Simulation summary

* tetragonal ZrO2: PBE0 theoretical lowest direct bandgap 6.59 eV; vs experiment: ZrO2 (tetragonal, P42/nmc): smallest direct gap 5.87 eV (film, nanostructure, 5 nm layers in Al2O3 nanolaminate, Al2O3 absorption subtracted, optical transmission and reflection)
* Ba2ZrS4 (I4/mmm): r2SCAN+rVV10 theoretical lowest direct bandgap 1.04 eV
* phenacite (Be2SiO4): optB86b-vdW theoretical lowest direct bandgap 5.90 eV; vs experiment: band gap 8.5 eV (single crystal, 300 K, estimate from VUV reflection and luminescence excitation spectra)
* CaMgSi (Pnma): r2SCAN0 theoretical lowest direct bandgap 1.02 eV; vs experiment: band gap 0.26 eV (photoemission)
* BaLa2In2Se7 (Pbam), using the r2SCAN-rVV10 relaxed structure: G₀W₀@HSE06 theoretical lowest direct bandgap 1.92 eV
* cristobalite-type BPO4 (I-4), geometry optimized with r2SCAN: QSGW with the vertex theoretical lowest direct bandgap 12.03 eV
* LaVO4 (P2_1/c), geometry optimized with r2SCAN: PBE0 theoretical lowest direct bandgap 6.03 eV
* BaAl4Se7 (Pc): LAK theoretical lowest direct bandgap 3.18 eV
* Ag2In2GeSe6 (Cc): BLYP theoretical lowest direct bandgap 0.43 eV; vs experiment: band gap 1.55 eV (300 K, optical absorption edge)
* RbPb2Br5 (I4/mcm): B3LYP theoretical lowest direct bandgap 4.42 eV; vs experiment: optical gap 3.36 eV (tetragonal (NH4)Pb2Br5 type, powder, 300 K, diffuse reflectance UV-Vis)
* monoclinic KClO3: vdW-DF2 theoretical lowest direct bandgap 5.12 eV; vs experiment: band gap 8.0 eV (reflection and photoemission yield spectra)
* Ag2Nb(S2)(P2S6) (Pnma), geometry optimized with r2SCAN: HSE06 with spin-orbit coupling theoretical lowest direct bandgap 2.70 eV
* half-Heusler LiCdP (F-43m): vdW-DF3-opt2 theoretical lowest direct bandgap 0.57 eV; vs experiment: band gap 1.3 eV (half-Heusler)
* K2Ce(PO4)2 (I41/amd), on the r2SCAN structure: r2SCAN0 theoretical lowest direct bandgap 4.19 eV; vs experiment: K2Ce(PO4)2 (P21/c): band gap 2.46 eV (optical absorption)
* chalcopyrite MgSiP2 (I-42d): HSEsol theoretical lowest direct bandgap 1.85 eV; vs experiment: band gap 2.2 eV
* half-Heusler TiCoSb (F-43m): GGA-PBE theoretical lowest direct bandgap 1.72 eV
* Bi2CdS4 (C2/m): HSE06, corrected for spin-orbit coupling theoretical lowest direct bandgap 1.90 eV
* chalcopyrite ZnSiAs2 (I-42d): RPBE theoretical lowest direct bandgap 0.81 eV; vs experiment: smallest direct gap 2.13 eV (chalcopyrite, 298 K)
* α-GeTe: OFR2 theoretical lowest direct bandgap 0.61 eV
* rutile ZnF2 (P42/mnm): B3LYP theoretical lowest direct bandgap 6.23 eV; vs experiment: band gap 7.0 eV
* beta-GeS2 (P21/c): r2SCAN0 theoretical lowest direct bandgap 4.51 eV
* Nb3Se5Cl7 (P2_1/m): vdW-DF-cx theoretical lowest direct bandgap 0.89 eV; vs experiment: band gap 1.49 eV (monoclinic, 300 K)
* K3SmGa3B12S12I (P6322), on the r2SCAN structure: LAK (remark: 4f levels left out) theoretical lowest direct bandgap 2.96 eV; vs experiment: optical gap 2.35 eV (diffuse reflectance)
* Na2In2GeSe6 (Cc): SCAN theoretical lowest direct bandgap 1.76 eV; vs experiment: optical gap 2.47 eV (at an unstated temperature)
* scheelite-type CaMoO4, geometry optimized with r2SCAN: r2SCAN0 theoretical lowest direct bandgap 5.94 eV; vs experiment: band gap 4.5 eV (tetragonal scheelite, single crystal, optical absorption)
* cubic SrF2 (Fm-3m), on the r2SCAN structure: evGW0 theoretical lowest direct bandgap 11.71 eV
* CoCO3 (R-3c): HSEsol theoretical lowest direct bandgap 4.49 eV
* Tl3PS4 (Pnma): HSE theoretical lowest direct bandgap 3.09 eV; vs experiment: band gap 2.0 eV (from S K emission and absorption edges, error 0.2 eV, X-ray emission and absorption)
* alpha-SnS (Pnma): r2SCAN0 theoretical lowest direct bandgap 2.64 eV; vs experiment: smallest direct gap 1.29 eV (orthorhombic layered Pmcn, 300 K, polarised photoluminescence)
* galena (PbS) (Fm-3m): B3LYP theoretical lowest direct bandgap 1.52 eV; vs experiment: smallest direct gap 0.41 eV (rocksalt, 300 K)
* delafossite CuFeO2: B3LYP theoretical lowest direct bandgap 2.23 eV
* beta-FeSi2: r2SCANh theoretical lowest direct bandgap 1.63 eV; vs experiment: smallest direct gap 0.89 eV (beta-FeSi2, single crystal, 80 K, photoconductivity)